Simulation summary

Q: What does PBE give for CaCuSn [P63/mmc, No. 194]?
A: The density is 5.39 g/cm³, the energy above competing phases is 45 meV/atom, the cohesive energy is 3.28 eV/atom and the states at Fermi level is 0.47 per eV per atom.

Q: What does r2SCAN+rVV10 give for Ba4CaTl2Sb [I4/mcm, No. 140]?
A: The lead of parallel spins over the best other order is 61 meV per magnetic atom.

Task: estimate the r2SCAN result for Ti3O [R-3c].
Answer: volume 13.6 Å³ per atom
Experiment gives Ti3O (P-31c) a volume of 13.72 Å³/atom (diffraction).

Q: What does the RPA on formation and cohesion (on PBEsol's orbitals) give for RhPdAs [Pnma]?
A: The cohesive energy by the RPA is 4.41 eV per atom.

Q: What does HSE06 give for KSi2BO6 [P1, No. 1]?
A: The computed least direct gap is 7.28 eV.

Q: What does r2SCAN give for Sr2GeReO6 [Fm-3m]?
A: The volume is 11.9 Å³ per atom.

Q: What does r2SCAN give for GdHfRe4 [P63mc, No. 186]?
A: The shear modulus is 54 GPa and the Young's modulus is 151 GPa.

Task: estimate the HSE06 result for IrVO4 [P21, No. 4].
Answer: computed band gap 1.27 eV